{"formula": "MgSc2Ag", "sg": "Fm-3m", "xc": "OFR2", "cell volume per atom [Å³ per atom]": 20.8}
{"formula": "ramsdellite TiO₂", "sg": "Pnma", "case": "under 10 GPa pressure", "xc": "HISS", "cell volume per atom [Å³ per atom]": 10.2, "measured": "TiO2 (Pnma) at ambient pressure: volume = 11.43 Å³/atom (diffraction)"}
{"formula": "hexagonal SnInLi₆", "sg": "P6̄m2", "xc": "r2SCAN+D3(BJ)", "cell volume per atom [Å³ per atom]": 17.8}
{"formula": "tetragonal Au₅LaF₈", "sg": "I4̄m2", "xc": "HSE06", "cell volume per atom [Å³ per atom]": 20.1}
{"formula": "orthorhombic SrBa₂O₃", "sg": "Cmcm", "xc": "PBEsol", "cell volume per atom [Å³ per atom]": 18.7}
{"formula": "tetragonal ordered Ge₀.₅Si₀.₅C", "sg": "P4̄m2", "case": "under 8 GPa pressure", "xc": "PBEsol", "cell volume per atom [Å³ per atom]": 10.7}
{"formula": "monoclinic ordered CsNa₁.₅Li₀.₅Sb₀.₅As₀.₅", "sg": "Pm", "xc": "r2SCAN", "cell volume per atom [Å³ per atom]": 34.9}
{"formula": "MgZnTe2", "sg": "Pmc21", "case": "+1.2% biaxial strain in the (100) plane", "xc": "PBEsol", "cell volume per atom [Å³ per atom]": 31.0}
{"formula": "palladinite (PdO)", "case": "+2% [001] uniaxial strain", "xc": "HSE06", "cell volume per atom [Å³ per atom]": 12.4, "measured": "unstrained PdO (P42/mmc): volume = 12.23 Å³/atom (diffraction)"}
{"formula": "monoclinic ZnAg₂SiSe₂S₂", "sg": "C2", "xc": "optB86b-vdW", "cell volume per atom [Å³ per atom]": 22.3}
{"formula": "rhombohedral Pb₃CrSeTe₃", "sg": "R3m", "xc": "r2SCAN", "cell volume per atom [Å³ per atom]": 30.4}
{"formula": "Sr6AsN", "sg": "C2/m", "case": "-1% uniaxial strain along [100]", "xc": "PBEsol", "cell volume per atom [Å³ per atom]": 38.0}
{"formula": "trigonal Al₂GaAs₃", "sg": "P3m1", "case": "(101̄0) plane strained biaxially by +1%", "xc": "r2SCAN", "cell volume per atom [Å³ per atom]": 23.2}
{"formula": "tetragonal Cu₂AgAsTe₄", "sg": "I4̄2m", "case": "(001) plane strained biaxially by -0.8%", "xc": "r2SCAN", "cell volume per atom [Å³ per atom]": 27.9}
{"formula": "tetragonal BiSrBaF", "sg": "P4/nmm", "xc": "PET-MAD-S 1.6 (machine-learned potential)", "cell volume per atom [Å³ per atom]": 32.8}
{"formula": "tetragonal CuRh", "sg": "P4/mmm", "xc": "PBEsol", "cell volume per atom [Å³ per atom]": 12.6}
{"formula": "monoclinic In₂CuAgS₂Te₂", "sg": "C2", "xc": "optPBE-vdW", "cell volume per atom [Å³ per atom]": 28.4}
{"formula": "hexagonal ordered ScSe₀.₅Te₀.₅", "sg": "P6₃/mmc", "xc": "r2SCAN-L", "cell volume per atom [Å³ per atom]": 23.1}
{"formula": "tetragonal Fe₂VNbSb₂", "sg": "P4̄m2", "xc": "MS-B86bl", "cell volume per atom [Å³ per atom]": 16.6}
{"formula": "In2AsSb", "sg": "R3m", "xc": "PET-MAD-S 1.6 (machine-learned potential)", "cell volume per atom [Å³ per atom]": 31.6}
{"formula": "half-Heusler PtHfGe", "case": "(111) plane strained biaxially by +1.6%", "xc": "r2SCAN", "cell volume per atom [Å³ per atom]": 19.6}
{"formula": "orthorhombic CuNb₂", "sg": "Fmmm", "xc": "PBEsol", "cell volume per atom [Å³ per atom]": 15.5}
{"formula": "orthorhombic W₂TiC₂", "sg": "Immm", "xc": "r2SCAN", "cell volume per atom [Å³ per atom]": 11.7}
{"formula": "orthorhombic Al₂CoY", "sg": "Cmcm", "xc": "HSE06", "cell volume per atom [Å³ per atom]": 17.5}
{"formula": "tetragonal ordered Ba₀.₅Sr₁.₅Zn", "sg": "P4mm", "xc": "BEEF-vdW", "cell volume per atom [Å³ per atom]": 39.7}
{"formula": "tetragonal WZnO₄", "sg": "I4₁/a", "xc": "PBEsol", "remark": "doubtful: it relaxed to a cell whose proportions differ from the given one's by over 8%", "cell volume per atom [Å³ per atom]": 10.9, "measured": "WZnO4 (P2/c): volume = 11.07 Å³/atom (293 K, diffraction)"}
{"formula": "tetragonal CuW₂Ta₂", "sg": "I4/mmm", "xc": "LDA", "cell volume per atom [Å³ per atom]": 15.4}
{"formula": "6H-ZnS", "xc": "r2SCANh", "cell volume per atom [Å³ per atom]": 19.6, "measured": "ZnS (10-layer polytype, P63mc): volume = 19.76 Å³/atom (diffraction)"}
{"formula": "monoclinic BiSbAlS₄I", "sg": "Cm", "xc": "r2SCAN+D3(BJ)", "cell volume per atom [Å³ per atom]": 25.1}
{"formula": "HfZrNbTe6", "sg": "P3m1", "case": "+1.6% biaxial strain in the (0001) plane", "xc": "rVV10", "cell volume per atom [Å³ per atom]": 30.7}
{"formula": "tetragonal GeO₂", "case": "(110) plane strained biaxially by -2.25%", "xc": "PBEsol", "cell volume per atom [Å³ per atom]": 9.1, "measured": "unstrained GeO2 (P42/mnm): volume = 9.22 Å³/atom (diffraction)"}
{"formula": "hexagonal BP", "sg": "P6₃/mmc", "case": "under 2 GPa pressure", "xc": "optB88-vdW", "cell volume per atom [Å³ per atom]": 10.5, "measured": "BP (F-43m) at ambient pressure: volume = 11.77 Å³/atom (diffraction)"}